First-principles data

titanium orthosilicate (F4̄3m) / PBEsol (remark: doubtful: it includes the strain energy of another functional's geometry) / ΔE_f: -2.9 eV/atom
MnFeNi (I4mm), (001) in-plane biaxial strain of -1.5% / MEAM (force field) / volume: 12 Å3/atom
MnCoPdNi (Pmm2), (100) in-plane biaxial strain of +1.5% / PBEsol / lattice parameter a: 2.611 angstrom / unit-cell edge length b: 3.613 angstrom / lattice parameter c: 5.281 angstrom / ρ_calc: 9.301 g/cc / mean nearest-neighbour distance: 2.486 angstrom / d_min(Ni–first shell): 2.506 angstrom
PdSe (P63/mmc), +2% uniaxial strain along [0001] / PBEsol / volume: 18 Å3/atom; vs expt.: unstrained PdSe (P42/mbc): volume 19.50 Å³/atom (153 K, diffraction)